DFT results

According to hybrid DFT (HSE06), the (100) surface of Rb2MoS4 (Pnma) (ending in RbS2 over S, half a plane of Mo and Rb, from the bulk band edges) has an E_vac − E_VBM of 6.19 eV.
According to hybrid DFT (HSE06), the (021) surface plane of CsUVO₆ (cesium uranium vanadium oxide) (P2₁/c) (terminated by O (out of CsUV₂O₉) over CsUV₂O₈ (out of CsUV₂O₉) and O, from the bulk band edges) has an E_vac − E_VBM of 7.62 eV.
According to DFT (r2SCAN), the (111) surface of half-Heusler HfRhSb (F-43m) (ending in Hf over Rh, from the bulk band edges) has an E_vac − E_VBM of 3.82 eV.
At the hybrid DFT (HSE06) level, Sr₆Bi₂AsP(010) (P2₁/c) (terminated by 2 Sr over Bi, from the bulk band edges) shows an E_vac − E_VBM of 2.65 eV.
According to hybrid DFT (HSE06), the (201) surface of Mg4NiO5 (C2/m) (ending in half a plane of Ni over O, from the bulk band edges) has an E_vac − E_VBM of 5.69 eV.
At the hybrid DFT (HSE06) level, the (010) surface of KLi3PbO4 (P-1) (ending in K over O, from the bulk band edges) shows an E_vac − E_VBM of 5.09 eV.
At the r2SCAN+U level, the (100) surface plane of AgCrF₄ (silver chromium fluoride) (P2₁/c) (terminated by half a layer of Ag over F, from the bulk band edges) shows an E_vac − E_VBM of 5.15 eV.
According to hybrid DFT (HSE06), lanthanum trifluoride(10-10) (P6₃/mmc) (terminated by half a layer of F over LaF₂, from the bulk band edges) has an E_vac − E_VBM of 9.58 eV. Measurements on LaF3 (P-3c1) find an ionisation energy of 11.7 eV (film, ultraviolet photoemission threshold).
At the DFT (r2SCAN) level, the (110) surface plane of VRuAs (vanadium ruthenium arsenide) (F-43m) (terminated by VRuAs over VRuAs, from the bulk band edges) shows an E_vac − E_VBM of 4.39 eV.
According to hybrid DFT (HSE06), the (010) surface plane of CuRuF₆ (copper ruthenium fluoride) (P-1) (terminated by F over 2 F, from the bulk band edges) has an E_vac − E_VBM of 8.79 eV.
At the hybrid DFT (HSE06) level, the (11-1) surface of AgInTeSe (Cc) (ending in Ag over Se and Ag, from the bulk band edges) shows an E_vac − E_VBM of 5.57 eV.
At the hybrid DFT (HSE06) level, the (10-1) surface plane of Ba₂Cu₂ThS₅ (barium copper thorium sulfide) (C2/m) (terminated by half a layer of Cu over S and S, from the bulk band edges) shows an E_vac − E_VBM of 5.45 eV.